- rhombohedral HgCuSTe (space group #160): PET-OMat-S (machine-learned potential) incompressibility 50 GPa
- orthorhombic NbTaCSi (space group #25): MACE-MPA-0 (machine-learned potential) incompressibility 155 GPa
- rhombohedral indium(II) telluride (InTe) (space group #160): PBE+D3(BJ) incompressibility 24 GPa; vs measured: InTe (I4/mcm): bulk modulus 28.7 GPa (high-pressure diffraction)
- tetragonal SnPb2CGe2 (space group #119): PET-OMAD-S (machine-learned potential) incompressibility 52 GPa
- rhombohedral In4GaP3As2 (space group #160): PBE+D3 incompressibility 59 GPa
- monoclinic Ir4CdAlB4 (space group #12): PET-MAD-S 1.6 (machine-learned potential) incompressibility 191 GPa
- rhombohedral Bi2Sb2S3Se3 (space group #160): PET-OMat-S+D3(BJ) (machine-learned potential) incompressibility 34 GPa
- YSc3InN5 (space group R3m): MACE-MPA-0+D3(BJ) (machine-learned potential) incompressibility 187 GPa
- hexagonal cadmium monosulfide (CdS) (space group #186), same cell size and shape as CdSe: PBE incompressibility 27 GPa; vs measured: unstrained CdS (P63mc): bulk modulus 62 GPa
- orthorhombic SnSiO4 (space group #65): r2SCAN incompressibility 260 GPa
- monoclinic AsPTe3 (space group #12): PBE+D3(BJ) incompressibility 36 GPa
- orthorhombic ZnAg3 (space group #65): PET-MAD-S 1.6 (machine-learned potential) incompressibility 85 GPa